Computed values

[DFT-HSE06] Sr2OI2 in Ibam: computed least direct gap = 4.45 eV
[rev-vdW-DF2] TiPb3O6 in I4mm: density = 8.33 g/cm³, energy above competing phases = 48 meV/atom
[HSE (33% exact exchange) defect energies in mass action] SnS, doped with 10^18.32 cm⁻³ Li, grown at 350 °C with anion share 1 and 10^−2 bar of hydrogen, annealed at 250 °C (remark: hydrogen from H2 or its compound with the anion, whichever gives it the lower chemical potential; in holes, at the solubility limit): log10 of the doping limit per cm³ = 19.50
[DFT-r2SCAN] NiBaSi in Pnma, (1 0 3) facet, ISPIN = 1: work function = 3.07 eV
[DFT-HSE06] LiLaSiS4 in Ama2: computed band gap = 3.55 eV [experimental value: band gap 3.71 eV]
[DFT-r2SCAN] Bi2PbPd in P4/nmm: density = 11.29 g/cm³, energy above competing phases = 100 meV/atom, cohesive energy = 2.94 eV/atom, states at Fermi level = 0.63 per eV per atom
[DFT-PBEsol] Sn9Cu6Rh14 in C2/m: volume = 15.2 Å³/atom
[DFT-r2SCAN] EuNi2Ga3 in Cmcm: magnetic moment = 0.00 μB/atom
[r2SCAN+D4] Bi2LaO4I in P4/mmm, gap: HSE06, wavelength: 589, thickness: 500: computed Kane energy of the transition across the least direct gap = 4.38 eV
[r2SCAN+rVV10] Ca6WH12 in R-3: volume = 12.6 Å³/atom
[PBEsol] InSe: monolayer InSe with 3 S added and 1 Se removed, structure 3a5b7c: energy from the start = 0.00 eV
[DFT-r2SCAN] PtPdCaSi2 in I4mm, (0 0 1) facet: surface energy = 1.14 J/m2